Within LDA, an ultrathin sheet of BiAsSeTe2 is found to have an electron affinity χ of 4.79 eV.
CaSnCl4 (P4/nmm, #129) (external pressure of 3 GPa) was studied in GLLB-SC (remark: doubtful), where its electron effective mass m* equals 0.78 m₀.
Cd2SeTe (P3m1) (-3% biaxial strain in the (0001) plane) was studied in HSE06, where its calculated band gap equals 0.93 eV.
BiSb5Te6 (P3m1, #156) (+2.4% (0001) biaxial strain) was studied in PBE+D3(BJ), where its out-of-plane strain ε_⊥ for the (0001) orientation equals -2.555 %.
Within rev-vdW-DF2, MnGeSSe (Pmn21, #31) is found to have a calculated band gap of 0.00 eV.
Within r2SCAN, AlInGa6Sb6As2 (Imm2) (-2.4% uniaxial strain along [010]) is found to have a volume of 27.9 Å3/atom.
PbCdSe2 (P3m1) was studied in PET-OMAD-S (machine-learned potential), where its enthalpy of formation equals -0.40 eV per atom.
Sr2HfGeO6 (Fm-3m, #225) was studied in r2SCAN, where its lowest zone-center optical phonon frequency (negative if imaginary) equals -79.41 cm^-1, its average ε_∞ equals 4.004, its directionally averaged long-wavelength refractive index equals 2.001 and its birefringence (n_e − n_o) equals 0.000.
Within LDA, Nb2CO (R-3m, #166) (remark: doubtful: it includes the strain energy of another functional's geometry) is found to have an enthalpy of formation of -1.41 eV per atom.
Within PBE, MgZn5O6 (R3, #146) is found to have a volume of 12.3 Å3/atom.
Ge3C (P3m1, #156) was studied in GFN1-xTB (tight binding), where its C44 equals 34.13 GPa, its Poisson's ratio (Voigt–Reuss–Hill average) equals 0.351, its empirically estimated Vickers hardness equals 4.742 GPa, its polycrystalline longitudinal sound velocity equals 5.155 km/s, its speed of sound (shear waves, polycrystal) equals 2.471 km/s and its Debye characteristic temperature from elastic data equals 312.5 K.
LaCuOS (P4/nmm, #129) was studied in PBE, where its volume equals 17.1 Å3/atom. When it is measured, the volume is 17.00 Å³/atom (diffraction).
Within LDA, B2 ZrRu (Pm-3m) is found to have a density of states N(E) averaged over approximately E_F ± 0.2 eV of 0.312 states/eV per atom and a ⟨v_F⟩ of 5.881 10⁵ m/s.
cubic SrRuO3 (Pm-3m) was studied in PBEsol, where its volume equals 12.0 Å3/atom. Experimentally, SrRuO3 (Pnma) has a volume of 12.08 Å³/atom (diffraction).
Ba2ZrPbO6 (Fm-3m) (-1% biaxial strain in the (111) plane) was studied in HSE06@PBE, where its calculated band gap equals 4.18 eV.
Within PBEsol, LiSr4Mg (I422) is found to have an enthalpy of formation of 0.00 eV per atom.
inverse perovskite LiBaF3 was studied in PET-MAD-S 1.6 (machine-learned potential), where its volume equals 12.6 Å3/atom.
TiBiRu2O6 (R3) was studied in PBEsol, where its density of states N(E) averaged over approximately E_F ± 0.2 eV equals 0.520 states/eV per atom, its spin polarization near the Fermi level equals -69.91 % and its largest on-site spin moment equals 0.524 μB.
Mg2ZnO3 (P-3m1, #164) (uniaxial ε_[0001] = -1.5%, ε_⊥ = 0) was studied in PBEsol+D3(BJ) (remark: without LO-TO splitting), where its highest optical phonon frequency at Γ equals 637 cm^-1.
VN (Fm-3m, #225) (in the unit cell of NbN) was studied in rSCAN, where its density of states N(E) averaged over approximately E_F ± 0.2 eV equals 1.103 states/eV per atom, its ⟨v_F⟩ equals 1.922 10⁵ m/s, its spin polarization near the Fermi level equals 86.14 % and its largest on-site spin moment equals 1.805 μB.
Within optB86b-vdW, an ultrathin sheet of SnGeRhVS6 (remark: doubtful) is found to have an ionization energy of 4.46 eV.
Ti2MnFe (P4/mmm, #123) (+2.25% (001) biaxial strain) was studied in LDA, where its total magnetic moment per atom equals 0.14 μB/atom.
Within LDA, CdZn5O6 (Cm, #8) is found to have a volume of 12.1 Å3/atom.
Within PBE, BaCrSb2 (I4/mmm, #139) (remark: doubtful: it includes the strain energy of another functional's geometry) is found to have an enthalpy of formation of -0.40 eV per atom.